We ran MVS on As incorporated on the Si sublattice in orthorhombic HfMnSi (Pnma, No. 62) (doped with 25% arsenic) and found that its mean density of states in a window of roughly ±0.4 eV centred on E_F is 0.483 states/eV per atom, its spin polarisation of the electronic states near the Fermi level is -48.61 %, its total magnetic moment per cell is 10.84 μB and its highest spin moment of any atom is 2.990 μB. When orthorhombic Cr15Sb (Immm, No. 71) (short dopant–dopant distance) is calculated with PBEsol, the mean density of states in a window of roughly ±0.4 eV centred on E_F is 0.875 states/eV per atom and the defect–defect interaction energy (negative if attractive) is 0.862 eV. We ran r2SCAN+D3(BJ)-ATM+SOC on Au incorporated on the Hg sublattice in tetragonal Ba2Hg (I4/mmm, No. 139) (site fraction 1/9) and found that its mean density of states in a window of roughly ±0.4 eV centred on E_F is 0.902 states/eV per atom. We ran BEEF-vdW on tetragonal Ir9PdW2 (P4/mmm, No. 123) and found that its mean density of states in a window of roughly ±0.4 eV centred on E_F is 0.721 states/eV per atom. When monoclinic As2Sc6SeTe3 (C2/m, No. 12) is calculated with HSEsol, the mean density of states in a window of roughly ±0.4 eV centred on E_F is 0.388 states/eV per atom. We ran PBEsol on Al incorporated on the Ni sublattice (site 2 of 4) in monoclinic Ni7Zn3 (C2/m, No. 12) (doped with 14.3% aluminum) and found that its mean density of states in a window of roughly ±0.4 eV centred on E_F is 0.878 states/eV per atom, its total magnetic moment per cell is 0.000 μB and its highest spin moment of any atom is 0.000 μB. We ran r2SCAN+D3(BJ) on P substituting for Se (next to 2 Ta and 1 W) in TaWS3Se (P1) (1 in 4) and found that its mean density of states in a window of roughly ±0.4 eV centred on E_F is 0.421 states/eV per atom. We ran HSE12s on Hf2Nb2VC5 (R-3m) and found that its mean density of states in a window of roughly ±0.4 eV centred on E_F is 0.237 states/eV per atom. When orthorhombic AuGeSrZn2 (Fmm2, No. 42) is calculated with PBEsol, the mean density of states in a window of roughly ±0.4 eV centred on E_F is 0.319 states/eV per atom. When Mo incorporated on the Nb sublattice in triclinic Cu3Nb2O8 (P-1, No. 2) (site fraction 1/4) is calculated with PBEsol (remark: not the ground state), the mean density of states in a window of roughly ±0.4 eV centred on E_F is 0.288 states/eV per atom, the spin polarisation of the electronic states near the Fermi level is -44.50 %, the total magnetic moment per cell is 4.961 μB and the highest spin moment of any atom is 0.565 μB. When hexagonal Co3Ru7 (P-6m2, No. 187) is calculated with r2SCAN, the mean density of states in a window of roughly ±0.4 eV centred on E_F is 0.880 states/eV per atom, the spin polarisation of the electronic states near the Fermi level is -10.41 % and the highest spin moment of any atom is 1.823 μB. When orthorhombic Al3Nb2Pt3 (Pmmn, No. 59) is calculated with LDA, the mean density of states in a window of roughly ±0.4 eV centred on E_F is 0.665 states/eV per atom. We ran r2SCAN on tetragonal Rh4SbSn3Sr2 (P-4m2, No. 115) and found that its mean density of states in a window of roughly ±0.4 eV centred on E_F is 0.533 states/eV per atom. We ran r2SCAN+rVV10 on monoclinic Co2Ni3 (C2/m, No. 12) and found that its mean density of states in a window of roughly ±0.4 eV centred on E_F is 0.922 states/eV per atom, its spin polarisation of the electronic states near the Fermi level is -70.52 % and its highest spin moment of any atom is 1.985 μB. When Co incorporated on the Si sublattice (site 3 of 6) in rhombohedral CGeSi3 (R3m, No. 160) (site fraction 1/18) is calculated with HSEsol, the mean density of states in a window of roughly ±0.4 eV centred on E_F is 0.112 states/eV per atom. As measured, CoFe0.5Al0.5 (Pm-3m) has an ordered moment of 2.68 μB (film, 10 nm, for Fe, 300 K, XMCD sum rules). When L21 AlCo2Fe is calculated with PBEsol, the mean density of states in a window of roughly ±0.4 eV centred on E_F is 0.480 states/eV per atom, the spin polarisation of the electronic states near the Fermi level is -10.38 % and the highest spin moment of any atom is 2.684 μB. We ran PBEsol on rhombohedral CrInO2 (R-3m, No. 166) (remark: doubtful: the moment doesn't fit the electron count, so bands are partly filled on this k-mesh) and found that its mean density of states in a window of roughly ±0.4 eV centred on E_F is 0.368 states/eV per atom, its spin polarisation of the electronic states near the Fermi level is 72.18 % and its highest spin moment of any atom is 2.467 μB. We ran LDA on tetragonal CInY2Zr (P4/mmm, No. 123) and found that its mean density of states in a window of roughly ±0.4 eV centred on E_F is 0.471 states/eV per atom. We ran HSEsol on trigonal Hf3In3Rh2 (P31m, No. 157) and found that its mean density of states in a window of roughly ±0.4 eV centred on E_F is 0.330 states/eV per atom. We ran optB88-vdW on P incorporated on the Ge sublattice (site 4 of 4) in monoclinic Ge7Sn5 (P2, No. 3) (site fraction 1/14) and found that its mean density of states in a window of roughly ±0.4 eV centred on E_F is 0.160 states/eV per atom. When neutral antisite In on the Pd sublattice (next to 4 In and 8 Pd) in tetragonal HfInPd6 (P4/mmm, No. 123) (32-atom supercell) is calculated with HSE06, the mean density of states in a window of roughly ±0.4 eV centred on E_F is 0.151 states/eV per atom. When Bi incorporated on the W sublattice in orthorhombic MoNbS8W2 (Imm2, No. 44) (site fraction 1/4) is calculated with r2SCAN+D3(BJ), the mean density of states in a window of roughly ±0.4 eV centred on E_F is 0.374 states/eV per atom. We ran PBEsol on tetragonal BCaNRu (P4/nmm, No. 129) and found that its mean density of states in a window of roughly ±0.4 eV centred on E_F is 0.520 states/eV per atom. We ran r2SCAN on a neutral native Pd interstitial in rhombohedral PdTe (R3m, No. 160) (30-atom supercell) and found that its mean density of states in a window of roughly ±0.4 eV centred on E_F is 0.444 states/eV per atom. When a neutral Se-on-Sb antisite in In3SbSe2 (I4/mmm) (30-atom cell) is calculated with r2SCAN, the mean density of states in a window of roughly ±0.4 eV centred on E_F is 0.303 states/eV per atom. We ran WC on Bi incorporated on the Ta sublattice (site 4 of 4) in a sheet of Se10Ta4W (site fraction 1/8) and found that its mean density of states in a window of roughly ±0.4 eV centred on E_F is 0.459 states/eV per atom. When tetragonal HfN4Zr4 (I4/m, No. 87) is calculated with HSE12, the mean density of states in a window of roughly ±0.4 eV centred on E_F is 0.318 states/eV per atom. When Co substituting for Ti (12-fold site) in Ti5Te4 (I4/m) (6.67% Co) is calculated with PBEsol, the mean density of states in a window of roughly ±0.4 eV centred on E_F is 0.831 states/eV per atom, the spin polarisation of the electronic states near the Fermi level is -7.98 %, the total magnetic moment per cell is 1.921 μB and the highest spin moment of any atom is 1.444 μB. We ran HISS on C incorporated on the N sublattice (site 2 of 4) in triclinic Hf3N8Zr5 (P-1, No. 2) (site fraction 1/16) and found that its mean density of states in a window of roughly ±0.4 eV centred on E_F is 0.247 states/eV per atom. When a neutral Se vacancy (site 2 of 4) in monoclinic HfSe8TaZr2 (C2/m, No. 12) (24-atom supercell) is calculated with HSE06+D3(BJ), the mean density of states in a window of roughly ±0.4 eV centred on E_F is 0.360 states/eV per atom. When monoclinic S2Se3Sn4 (Cm, No. 8) is calculated with HSE06, the mean density of states in a window of roughly ±0.4 eV centred on E_F is 0.342 states/eV per atom. When a neutral Cu vacancy (8-fold site) in tetragonal Al4Cu3Mn (P4/mmm, No. 123) (32-atom supercell) is calculated with TM, the mean density of states in a window of roughly ±0.4 eV centred on E_F is 0.324 states/eV per atom, the spin polarisation of the electronic states near the Fermi level is -12.84 %, the total magnetic moment per cell is 10.81 μB and the highest spin moment of any atom is 2.678 μB.